Calculated properties

With DFT (r2SCAN), we obtain for Au₂LiO₄Pd (C2/m) a plasma frequency of 3.26 eV, a rms Fermi velocity of 3.40 ×10⁵ m/s, a resistivity times mean free path of 19.1 ×10⁻¹⁶ Ω m², a lowest plasma frequency of 1.34 eV, a highest plasma frequency of 4.06 eV and a resistivity times mean free path along best axis of 13.0 ×10⁻¹⁶ Ω m².

Calculations on Fe₉NbW₂ (R-3m) with DFT (r2SCAN) yield a mean Bader charge (Nb) of 1.18 e, a mean Bader charge (W) of 0.23 e and a mean Bader charge (Fe) of -0.18 e.

With DFT (r2SCAN), we obtain for As₄BaNi₈ (I4/m) a plasma frequency of 2.80 eV, a rms Fermi velocity of 2.64 ×10⁵ m/s, a resistivity times mean free path of 18.2 ×10⁻¹⁶ Ω m², a lowest plasma frequency of 2.79 eV, a highest plasma frequency of 2.81 eV and a resistivity times mean free path along best axis of 17.9 ×10⁻¹⁶ Ω m².

Calculations on CoSi₂Y (Cmcm) with DFT (r2SCAN) yield a field gradient Vzz (Y) of 3.75 ×10²¹ V/m², a field gradient's asymmetry (Y) of 0.23, a field gradient Vzz (Co) of -0.73 ×10²¹ V/m², a field gradient's asymmetry (Co) of 0.43, a quadrupole coupling size (Co) of 7.46 MHz and a highest NQR line (Co) of 1.57 MHz.

With hybrid DFT (HSE06), we obtain for hexagonal barium aluminum oxide (P6₃) a calculated band gap of 5.8 eV. In experiments on it, the optical gap is 6.5 eV (roughly, at 10 K, by ultraviolet excitation spectroscopy, on a powder).

Calculations on Ge₂LiMnO₆ (C2/c) with r2SCAN+U shifted to the HSE06 gap yield a refractive index at long wavelengths of 1.84, an electronic permittivity of 3.40, a refractive index at 589 nm of 1.88, a birefringence at long wavelengths of 0.142, a birefringence at 589 nm of 0.163 and a Abbe number of 29.

Calculations on Ca₄Cu₃Si (Pmm2) with DFT (r2SCAN) yield an interband ε2 (0.5 eV) of 56, an interband ε2 (0.75 eV) of 34, an interband ε2 (1 eV) of 22, an interband ε2 (1.25 eV) of 17, an interband ε2 (1.5 eV) of 17 and an interband ε2 (2 eV) of 9.4.

With hybrid DFT (HSE06), we obtain for Cl₂F₆Rb₃W (P-3m1) a sizes of the largest moments within atomic spheres (W) of 0.44 μB.

Calculations on CuHf₂Pt₂Zn (Ibam) with DFT (r2SCAN) yield a plasma frequency of 3.45 eV, a rms Fermi velocity of 4.35 ×10⁵ m/s, a resistivity times mean free path of 19.0 ×10⁻¹⁶ Ω m², a lowest plasma frequency of 3.22 eV, a highest plasma frequency of 3.65 eV and a resistivity times mean free path along best axis of 17.2 ×10⁻¹⁶ Ω m².

With DFT (r2SCAN), we obtain for Pd₅SbZr (P4/mmm) a shear modulus of 48.8 GPa, a Young's modulus of 132 GPa, a Poisson ratio of 0.35, a density of 10.1 g/cm³, a hydrostatic bulk modulus of 151 GPa and a universal anisotropy index of 0.55.

Calculations on BaCa₂IrO₅ (Immm) with DFT (r2SCAN) yield a quadrupole coupling size (Ca) of 1.25 MHz and a highest NQR line (Ca) of 0.262 MHz.

Calculations on CsTe₆Tl₃U₂ (C2/m) with r2SCAN+rVV10 yield an electrons per atom (filled shells, Cs 5p) of 6.0, a band centre from the valence band top (filled shells, Cs 5p) of -8.47 eV, an electrons per atom (filled shells, Tl 6s) of 1.9, a band centre from the valence band top (filled shells, Tl 6s) of -4.98 eV, an electrons per atom (filled shells, Tl 6p) of 1.1 and an electrons per atom (filled shells, U 6d) of 2.4.